Computed values

Q: What does PET-MAD-S 1.6+D3(BJ) (machine-learned potential) give for trigonal In$_3$GaSe$_3$S in P3m1 (under biaxial strain of -2% in the (0001) plane)?
A: The volume is 26.6 Å³/atom.

Task: estimate the r2SCAN result for orthorhombic RuPdGe$_2$ in Pmn2$_1$ ((100)-plane biaxial strain: +1.5%, cell clamped out of plane).
Answer: mean distance to the nearest neighbour 2.497 Å, shortest distance from Pd to its first shell of neighbours 2.474 Å and longest distance from Pd to its first shell of neighbours 2.630 Å

Task: estimate the PET-OMAD-S (machine-learned potential) result for dhcp Al in P6$_3$/mmc (at 1.5 GPa).
Answer: volume 16.0 Å³/atom
In the lab, Al (Fm-3m) at ambient pressure shows a volume of 16.60 Å³/atom (diffraction).

Task: estimate the rev-vdW-DF2 result for tetragonal WS$_3$ in P$\bar{4}$2$_1$m (at 1.5 GPa).
Answer: hole mass (harmonic mean over directions) 0.770 m_e

Q: What does SevenNet-0 (machine-learned potential) give for rhombohedral K$_5$AuCS in R3m?
A: The volume is 40.5 Å³/atom.

Task: estimate the LDA result for a two-dimensional crystal of CdO.
Answer: density of states within about 0.2 eV of the Fermi level 0.094 states/eV per atom

Task: estimate the r2SCAN result for tetragonal Ni$_2$AlFe in P4/mmm (remark: doubtful: it includes the strain energy of another functional's geometry).
Answer: formation energy -0.33 eV/atom

Task: estimate the MACE-MPA-0 (machine-learned potential) result for rhombohedral HfZr$_4$CN$_4$ in R$\bar{3}$m (remark: without LO-TO splitting).
Answer: highest zone-center phonon frequency 531 cm-1

Task: estimate the HSE06 result for low quartz (SiO$_2$) (under biaxial strain of -0.5% in the (0001) plane).
Answer: theoretical smallest direct gap 8.014 eV
In experiments on unstrained SiO2 (P42/mnm), the optical gap is 8.75 eV (single crystal, 290 K, optical absorption threshold).

Q: What does PBE give for monoclinic NbMoPt$_4$Si$_6$ in Pm (-1.5% uniaxial strain parallel to [010])?
A: The volume is 15.2 Å³/atom.

Q: What does PBE0 give for tetragonal In$_2$SbAs in P$\bar{4}$m2?
A: The theoretical band gap is 0.81 eV.
Experimentally, InAs0.50Sb0.50 (alloy, zinc blende, F-43m) has a band gap of 0.11 eV (film, 5 K, magneto-infrared transmission).

Task: estimate the PET-OMat-S (machine-learned potential) result for Fe3CoPt4Ni4 in Pmm2.
Answer: shear modulus (Hill average) 93.25 GPa, Young's modulus (Hill average) 220.0 GPa, Poisson's ratio (Hill average) 0.180, longitudinal speed of sound in a polycrystal 4.223 km/s, transverse speed of sound in a polycrystal 2.639 km/s and elastic Debye temperature 369.7 K

Task: estimate the PBE result for 15R-ZnS.
Answer: theoretical smallest direct gap 2.242 eV
Experimentally, ZnS (zincblende, F-43m) has a band gap of 3.68 eV (300 K).

Q: What does r2SCAN give for Hf2CN in P2/m?
A: The volume is 12.0 Å³/atom.

Task: estimate the revPBE result for 3C-SiC in F$\bar{4}$3m (at 2.5 GPa).
Answer: theoretical band gap 1.37 eV
Experiment gives SiC (β (cubic, 3C), F-43m) at ambient pressure a band gap of 2.3 eV.

Q: What does PBEsol give for trigonal MgCdSn$_2$O$_4$ in P3m1 (cell parameters taken from MgCdZn$_2$O$_4$) (remark: doubtful)?
A: The density of states within about 0.4 eV of the Fermi level is 0.141 states/eV per atom.

Q: What does GLLB-SC give for zinc-blende GeC in F-43m (+2% biaxial strain in the (001) plane)?
A: The hole mass (harmonic mean over directions) is 0.347 m_e.

Task: estimate the MACE-MPA-0 (machine-learned potential) result for monoclinic HfWO$_4$ in Pc (under biaxial strain of -0.75% in the (100) plane).
Answer: mean in-plane stress, positive in tension -2.495 GPa

Task: estimate the HSE06 result for a sheet of Mo2SeTe3 (-0.5% uniaxial strain along a shortest lattice vector) (remark: doubtful).
Answer: electron affinity 3.80 eV

Q: What does MACE-MPA-0+D3(BJ) (machine-learned potential) give for ZrSnO4 in C2?
A: The volume is 23.1 Å³/atom.

Task: estimate the WC result for orthorhombic PbHfO$_3$ in Pnma.
Answer: formation energy -2.71 eV/atom

Q: What does HSE06 give for Cr3PO7 in R3m?
A: The largest spin moment on one atom is 2.362 μB.

Task: estimate the PBE result for a two-dimensional crystal of WMoTe$_4$ (uniaxially strained in-plane by -1.5%, normal to a shortest lattice vector).
Answer: theoretical smallest direct gap 1.208 eV

Task: estimate the PBE+D3(BJ) result for trigonal SnPtS$_4$ in P$\bar{3}$m1.
Answer: static dielectric constant 16.6

Q: What does MACE-MPA-0+D3(BJ) (machine-learned potential) give for cubic AgAl$_5$Se$_8$ in F$\bar{4}$3m (under biaxial strain of -1.5% in the (001) plane)?
A: The energy relative to the unstrained cell is 1.434 meV/atom and the mean in-plane stress, positive in tension is -0.708 GPa.

Q: What does MACE-MPA-0 (machine-learned potential) give for orthorhombic TaNbO$_5$ in Cmcm?
A: The volume is 19.3 Å³/atom.

Task: estimate the r2SCAN result for MnFeRh2 in P4/mmm (remark: doubtful: it includes the strain energy of another functional's geometry).
Answer: formation energy -0.27 eV/atom

Task: estimate the B3PW91 result for hexagonal MoSSe in P6$_3$mc.
Answer: theoretical band gap 1.64 eV
When MoSSe (P3m1) is measured, the optical gap is 1.68 eV (film, 1 layer, photoluminescence).

Task: estimate the PBEsol result for monoclinic Zn$_4$S$_3$Te in Cm (under biaxial strain of -3% in the (001) plane).
Answer: mean electron effective mass 0.16 m_e

Task: estimate the RPBE+U result for BaAl2TiO6 in R32.
Answer: theoretical smallest direct gap 1.777 eV

Task: estimate the rigid-ion Morse (force field) result for monoclinic Ti$_3$GeO$_8$ in Cm (under biaxial strain of -3% in the (100) plane).
Answer: volume 11.0 Å³/atom

Task: estimate the EAM (force field) result for Fe2Co2PtNi3 in Pmm2 (-2.4% uniaxial strain along [100]).
Answer: volume 11.4 Å³/atom